Compound & Symmetry & Case & lab value & Theory & Remark & Result \\
\hline
NiCrP & P-62m, #189 & - & - & DFT (r2SCAN) & - & average DOS within approximately ±0.4 eV of the Fermi level 0.429 states/eV per atom; near-E_F spin polarization 31.46 %; largest on-site spin moment 3.018 μ_B \\
TiZr2S4Se2 & Cm, #8 & - & - & r2SCAN+D3(BJ) & - & cell volume per atom 22.5 Å^3/atom \\
β-gallium selenide & - & - & band gap 2.0 eV & DFT (LDA) & - & calculated largest gap near E_F 0.754 eV; calculated energy of the lowest unoccupied state relative to the highest occupied state 0.754 eV \\
TiZrSe4 & P2/m, #10 & point defect Ru(Ti), 1 in every 4 substituted & - & r2SCAN+rVV10 & - & cell length a 6.134 angstrom; unit cell dimension b 3.653 angstrom; c lattice constant 6.254 angstrom; average of the 6 shortest interatomic distances from the doping site 2.571 angstrom; relative variation of the volume per atom -2.011 % \\
CuGd2S2Te2O14 & P-1, #2 & point defect Vac(O)× (site 3 of 7), 42-atom host supercell & - & DFT-PBEsol & - & mean outward NN displacement Δr around the defect -0.303 angstrom; maximum change in position of a host atom 0.692 angstrom \\
(110)-oriented CdBeO2 surface & I-42d, #122 & slab thickness = 9.8 Å & - & optB86b-vdW & - & calculated band gap E_g 1.71 eV \\
sodium tetrafluoroaluminate & P21/m, #11 & point defect Zn(Al), 1 in every 4 substituted & - & rMS-RPBEl & - & total spin magnetic moment of the cell 1 μ_B; largest on-site spin moment 0.229 μ_B \\
ZnMgSi2As4 & Ama2, #40 & - & - & SevenNet-0 (machine-learned potential) & - & ΔE_f -0.20 eV/atom \\
SrKBr3 & R-3, #148 & - & - & CAM-B3LYP & - & calculated largest gap near E_F 8.498 eV; calculated energy of the lowest unoccupied state relative to the highest occupied state 8.498 eV \\
In2Ag2Ba & Cmme, #67 & - & - & DFT-PBEsol & - & average DOS within approximately ±0.4 eV of the Fermi level 0.604 states/eV per atom \\
L10 RhV & - & - & volume 13.58 Å³/atom (diffraction) & r2SCAN+rVV10 & - & cell volume per atom 13.3 Å^3/atom \\
L12 Rh3Ta & Pm-3m, #221 & point defect Cr(Ta), 1 in every 8 substituted & - & HISS & doubtful & total spin magnetic moment of the cell 2.84 μ_B; largest on-site spin moment 3.515 μ_B \\
VPd2Au2 & I4/mmm & - & - & r2SCAN+SOC & - & average DOS within approximately ±0.2 eV of the Fermi level 0.824 states/eV per atom \\
LaIr2GaGe & P4/nmm & (100) surface, 12.6 Å film & - & rev-vdW-DF2 & - & work function Φ 3.98 eV \\
ScRh4Ga3 & R-3m & neutral Sc vacancy, 32-atom cell, from the pure elements & - & PET-MAD-S 1.6 (machine-learned potential) & - & ΔE_f 2.91 eV \\
Y6AsN2S2 & C2/m, #12 & point defect Ti(Y) (site 1 of 2), 1 in every 24 substituted & - & DFT-PBEsol & - & average DOS within approximately ±0.4 eV of the Fermi level 0.396 states/eV per atom \\